- tetragonal Al<sub>3</sub>NiRu in I4mm: PET-OMat-S (machine-learned potential) (remark: without LO-TO splitting) highest-frequency Γ mode without LO–TO splitting 419 1/cm
- NaCl-type HfC: SCAN (remark: doubtful) average DOS within approximately ±0.4 eV of the Fermi level 0.124 states/eV per atom
- monoclinic GaAl<sub>3</sub>Sc<sub>2</sub>N<sub>6</sub> in Cm: PBEsol calculated density 4.706 g/cm³, average distance from each atom to its closest neighbor 2.067 Å, cell parameter a 15.51 Å, cell parameter along the b axis 3.000 Å, length of lattice vector c 5.221 Å, angle between the a and c axes of the conventional cell 109.4 deg
- monoclinic Bi<sub>2</sub>Sb<sub>2</sub>SeTe<sub>5</sub> in C2/m, two-dimensional structure, 1L: HSE06@PBE theoretical E<sub>gap</sub> 1.08 eV
- triclinic Nb<sub>3</sub>TaO<sub>10</sub> in P1: PBEsol harmonic mean of the directional hole effective masses 4.273 m₀, mixing energy relative to Nb<sub>2</sub>O<sub>5</sub> and Ta<sub>2</sub>O<sub>5</sub> in the C2/c structure 0.728 meV atom⁻¹
- GdGaO3 in C2/m, (001) surface, 5.8 Å film: PBEsol surface energy 1.41 J/m2
- (100)-oriented orthorhombic NbTiO<sub>4</sub> surface in Cmmm, 13.2 Å slab: vdW-DF (remark: doubtful: it includes the strain energy of another functional's geometry) surface energy 0.59 J/m2
- Na2Au3 in Immm, (100) surface, 7.1 Å film: PBE average DOS within approximately ±0.2 eV of the Fermi level 0.375 states/eV per atom
- monoclinic TiHfCl<sub>8</sub> in P2: PBE+D3(BJ) enthalpy of formation -1.82 eV/atom
- monoclinic Cu<sub>2</sub>CdMgO<sub>4</sub> in Pm: HSE06 largest atomic spin magnetic moment 0.762 μB
- monoclinic Mo<sub>3</sub>WSe<sub>6</sub>Te<sub>2</sub> in Pm: SevenNet-l3i5+D3(BJ) (machine-learned potential) Hill shear modulus 17.54 GPa, modulus of elasticity (Hill average) 46.97 GPa, ν<sub>VRH</sub> 0.339
- SeS5 in C2: PET-OMat-S+D3(BJ) (machine-learned potential) K<sub>0</sub> 16 GPa
- (001)-oriented monoclinic KSbS<sub>2</sub> surface in C2/c, 14.6 Å slab: r2SCAN ionization potential 4.87 eV
- trigonal InCuAgPd in P3m1: PBE (remark: without LO-TO splitting) highest-frequency Γ mode without LO–TO splitting 200 1/cm
- orthorhombic Ti<sub>2</sub>WHfO<sub>8</sub> in Cmm2: PBEsol average DOS within approximately ±0.4 eV of the Fermi level 0.417 states/eV per atom, spin polarization ratio near the Fermi energy 28.28 %, largest atomic spin magnetic moment 0.322 μB
- (110)-oriented orthorhombic Ga<sub>2</sub>MnTi surface in Pmmm, 6.6 Å slab: LDA average DOS within approximately ±0.2 eV of the Fermi level 0.854 states/eV per atom, spin polarization ratio near the Fermi energy -11.06 %, largest atomic spin magnetic moment 2.874 μB
- orthorhombic Pd<sub>4</sub>Pt<sub>2</sub>GeSi<sub>2</sub> in Amm2, Zn<sub>Pt</sub> center (4-fold site), site fraction 1/8: PBE average DOS within approximately ±0.4 eV of the Fermi level 0.185 states/eV per atom
- monoclinic InScY<sub>2</sub>N<sub>4</sub> in C2/m, V<sub>In</sub>[0] center, 32-site supercell, all Δμ = 0 relative to the elemental phases: MACE-MPA-0 (machine-learned potential) formation energy 2.88 eV
- (001)-oriented orthorhombic NiGe surface, 5.8 Å slab: PBE average distance from each atom to its closest neighbor 2.353 Å, slab thickness between the outermost nuclei 4.578 Å, minimum distance between any two atoms 2.334 Å
- demicheleite-(Br) (BiSBr), Cd<sub>Bi</sub> center, site fraction 1/8: SevenNet-0+D3(BJ) (machine-learned potential) energy of substitution 0.51 eV
- In5BN6 in P31m, Cd substituting for In (site 2 of 2), 1 in 15: BLYP+D3 theoretical widest band gap in the vicinity of the Fermi level 0.505 eV, theoretical gap between the highest occupied and lowest unoccupied levels 0.000 eV
- monoclinic Cd<sub>5</sub>STe<sub>4</sub> in Cm, V<sub>Cd</sub>[0] center (site 2 of 5), supercell of 30 atoms: r2SCAN (remark: doubtful) net spin magnetisation per cell 0.442 μB, largest atomic spin magnetic moment 0.039 μB
- (100)-oriented orthorhombic Bi<sub>2</sub>Ca<sub>2</sub>Sr<sub>2</sub>O surface in Imm2, 4.8 Å slab: r2SCAN electron affinity χ 1.83 eV
- Hf3TiS8 in P-3m1, sheet, 1 layer: PBE+D3(BJ) average distance from each atom to its closest neighbor 2.486 Å, vertical height h between the lowest and highest atoms 2.947 Å, cell parameter a 7.122 Å
- (110)-oriented cubic FeTi surface in Pm-3m, 8.2 Å slab: EAM (force field) surface energy 1.79 J/m2
- NaCl-type SrO: WC cell volume per atom 16.8 Å³ per atom; vs observed: volume = 17.01 Å³/atom (diffraction)
- (001)-oriented diamond cubic Si surface, slab thickness 13.6 Å, H-passivated: PBE electron affinity χ 3.92 eV
- 4H-SiC in P6<sub>3</sub>mc, V<sub>C</sub>[0] center (site 1 of 2), supercell of 32 atoms: HSE06 theoretical widest band gap in the vicinity of the Fermi level 1.397 eV, theoretical gap between the highest occupied and lowest unoccupied levels 0.163 eV; vs observed: undoped SiC (4H polytype, P63mc): band gap = 3.26 eV
- (001)-oriented orthorhombic GaScO<sub>3</sub> surface in Pnma, 7.5 Å slab: r2SCAN theoretical E<sub>gap</sub> 3.42 eV
- cubic Cd<sub>3</sub>MgO<sub>4</sub> in P-43m: PBEsol mixing energy relative to CdO and MgO in the F-43m structure 1.081 meV atom⁻¹
- monoclinic Al<sub>6</sub>As<sub>2</sub>PSb<sub>3</sub> in Cm: PET-OMat-S (machine-learned potential) enthalpy of formation -0.29 eV/atom
- (11-20)-oriented trigonal PbSiGe<sub>2</sub> surface in P3m1, 8.3 Å slab: optB88-vdW surface energy 0.61 J/m2